DFT results

compound & space group & case & measured & method & volume per atom [A^3/atom] \\
\hline
Ti$_{5}$C$_{2}$N$_{3}$ & #166 & -1% equibiaxial strain in (0001) & - & DFT-LDA & 9.2 \\
LuScTa$_{2}$O$_{8}$ & #3 & - & - & SevenNet-l3i5 (machine-learned potential) & 12.3 \\
PbGeSi14 & P-42m & - & - & GFN1-xTB (tight binding) & 23.1 \\
In$_{2}$Ga$_{3}$As$_{5}$ & #160 & - & - & PW91 & 26.5 \\
19H-SiC & #156 & +2.25% equibiaxial strain in (11$\bar{2}$0) & unstrained SiC (P3m1): volume = 10.34 Å³/atom (diffraction) & GGA-PBEsol & 10.8 \\
epsilon-Co & #213 & - & Co (Fm-3m): volume = 11.13 Å³/atom (diffraction) & GGA-PBEsol & 10.6 \\
Sn$_{4}$S$_{7}$Se & #6 & - & - & PBE+D3(BJ) & 23.0 \\
W$_{2}$Re & #69 & - & - & SevenNet-l3i5 (machine-learned potential) & 15.9 \\
Ge$_{6}$SiO$_{8}$ & #186 & - & - & GGA-PBEsol & 15.9 \\
TaTiRu$_{2}$ & #123 & - & - & MACE-MPA-0 (machine-learned potential) & 15.2 \\
Sc$_{4}$C$_{2}$TeSe & #160 & - & - & r2SCAN+D3(BJ) & 22.1 \\
Co$_{2}$Ag$_{3}$Cu & #10 & under 3 GPa & - & MACE-MPA-0 (machine-learned potential) & 14.6 \\